Simulation summary

Task: estimate the MS0 result for C22H12S4 [P-1] (at 2 GPa).
Answer: electron effective mass m* 3.22 m₀

Task: estimate the optB88-vdW result for BaTiSe3 (barium titanium selenide) [#156] (+4.5% shear strain between [0001] and [11-20]).
Answer: E_strain 4.914 meV atom⁻¹ and shear component of the stress tensor 1.266 GPa

Task: estimate the HSE06 result for Sr6Pt2Au intermetallic [#162] (remark: doubtful: it includes the strain energy of another functional's geometry).
Answer: enthalpy of formation -0.63 eV per atom

Q: What does HSE06 give for BiCu2SbS2F4 [#38] (remark: doubtful: it includes the strain energy of another functional's geometry)?
A: The enthalpy of formation is -1.35 eV per atom.

Q: What does HISS give for Co2Fe5Pd intermetallic [#44]?
A: The calculated energy band gap is 0.00 eV.

Task: estimate the BEEF-vdW result for In5Ga3As8 [C2/m] (on the lattice of In5Ga3Sb8).
Answer: N(E) within ~0.4 eV of E_F 0.479 states/eV per atom

Task: estimate the PBEsol result for NiAlAsSe [R3m].
Answer: mass density 4.943 g/cm³, average nearest-neighbor distance ⟨d_NN⟩ 2.339 Å, cell parameter a 3.951 Å, unit-cell parameter c 17.86 Å and ⟨d⟩ from the Ni site to its 4 NNs 2.310 Å

Q: What does MACE-MPA-0 (machine-learned potential) give for barium platinum silicide (BaPt2Si) [#59]?
A: The enthalpy of formation is -0.82 eV per atom.

Task: estimate the r2SCAN+rVV10 result for NiCoCr6Nb2Zr2 [#10].
Answer: volume per atom 13.9 A^3/atom

Q: What does r2SCAN give for zirconium titanium chromium nitride (Zr2Ti2CrN5) [#8] (spins 120° spiral)?
A: The volume per atom is 10.4 A^3/atom.

Q: What does PBEsol give for CrB2 (chromium diboride) [#166] (-2.4% biaxial strain in the (10-10) plane)?
A: The volume per atom is 7.4 A^3/atom.
Experimentally, unstrained CrB2 (P6/mmm) has a volume of 7.82 Å³/atom (diffraction).

Task: estimate the RS-DDH result for rock-salt yttrium nitride.
Answer: calculated energy band gap 0.88 eV
When it is measured, the band gap is 1.5 eV.

Q: What does OFR2 give for Mn3N2 (manganese(II) nitride) [#139]?
A: The calculated energy band gap is 0.00 eV.

Task: estimate the GAM result for NiAgAl2 intermetallic [#225].
Answer: lowest ω_opt(Γ) (< 0 if imaginary) 142.6 cm⁻¹

Q: What does r2SCAN give for Zr3Ru2Cu [P4/mmm] (on the lattice of Zr3Fe2Cu)?
A: The average nearest-neighbor distance ⟨d_NN⟩ is 2.763 Å and the ⟨d⟩ from the Ru site to its 8 NNs is 2.764 Å.

Task: estimate the PBE0 result for magnesium tin bromide (MgSnBr6) [#149].
Answer: calculated lowest direct band-gap energy E_dir 2.371 eV

Task: estimate the r2SCAN result for zirconium titanium boride (ZrTi3B2) [#2].
Answer: cell parameter a 5.527 Å, b lattice parameter 5.527 Å, unit-cell parameter c 6.225 Å, mass density 5.079 g/cm³, average nearest-neighbor distance ⟨d_NN⟩ 2.189 Å and minimum distance from Zr to its nearest neighbors 2.475 Å

Q: What does WC give for AgF2H [#166] (at 8 GPa)?
A: The volume per atom is 10.3 A^3/atom.

Q: What does rev-vdW-DF2 give for Mo3VS7Te [#156]?
A: The calculated energy band gap is 0.00 eV.

Task: estimate the r2SCAN result for BiCN2F [#63].
Answer: shear sound speed (polycrystalline) 2.443 km s⁻¹ and Debye temperature from elastic constants 345.6 K

Task: estimate the optB86b-vdW result for Na2FeH4 [I4/mmm].
Answer: calculated energy band gap 0.00 eV

Task: estimate the PET-OMat-S (machine-learned potential) result for Y5Cu4Al intermetallic [#123].
Answer: enthalpy of formation -0.29 eV per atom

Task: estimate the HSE06 result for Mg4Au3Al intermetallic [#166].
Answer: N(E) within ~0.2 eV of E_F 0.225 states/eV per atom

Task: estimate the LDA result for VNbWRu3 [P4mm].
Answer: N(E) within ~0.2 eV of E_F 0.981 states/eV per atom

Q: What does PBEsol give for InSc3N4 [R3m] (+2.4% biaxial strain in the (0001) plane)?
A: The volume per atom is 14.9 A^3/atom.

Task: estimate the rVV10 result for C2H8Cl2N4Se2Zn [#2].
Answer: electron effective mass m* 1.06 m₀

Task: estimate the BEEF-vdW result for ZnLaPS [#166].
Answer: Hill shear modulus 17.18 GPa, aggregate Young's modulus Y (VRH) 46.81 GPa, elastic stiffness constant C11 82.06 GPa, elastic stiffness constant C12 51.15 GPa and elastic stiffness constant C13 43.51 GPa

Q: What does r2SCAN give for Pt4MgGa5 intermetallic [#8] (-1% uniaxial strain along [001])?
A: The N(E) within ~0.2 eV of E_F is 0.240 states/eV per atom, the E_strain is 0.710 meV atom⁻¹ and the uniaxial stress σ (positive in tension) is -1.286 GPa.

Q: What does r2SCAN give for niobium tungsten molybdenum oxide (Nb2WMoO8) [#65]?
A: The enthalpy of formation is -2.39 eV per atom.

Q: What does HSE06 give for barium zirconium titanium oxide (BaZrTi2O7) [#5]?
A: The electron effective mass m* is 1.84 m₀.

Task: estimate the HSE06 result for sodium molybdenum gallium fluoride (NaMoGa2F6) [#225].
Answer: enthalpy of formation -2.19 eV per atom

Q: What does rVV10 give for CTe2 [Pnma]?
A: The volume per atom is 33.6 A^3/atom.